Calculated properties

compound; space group; case; functional; volume [Å3/atom]; measured
Cu7Mo6; R-3m; +3% (0001) biaxial strain; EAM (force field); 14.5; -
Cu4N4Os; P-43m; -; DFT-PBEsol; 10.9; -
HfZrNbN3; Imm2; +0.8% biaxial strain in the (001) plane; DFT-PBE; 11.6; -
HfMoSe2Te2; P-6m2; -; rev-vdW-DF2; 24.9; -
AgClO4Pb4; P4/n; -; rev-vdW-DF2; 21.5; volume = 21.02 Å³/atom (diffraction)
zinc blende GaSb; F-43m; +2% (001) biaxial strain; DFT-PBE; 31.0; -
PbCdS2; Cm; -; DFT (LDA); 22.3; -
BaCaHfO6Ti; I-4; -3% (001) biaxial strain; MACE-MPA-0 (machine-learned potential); 12.7; -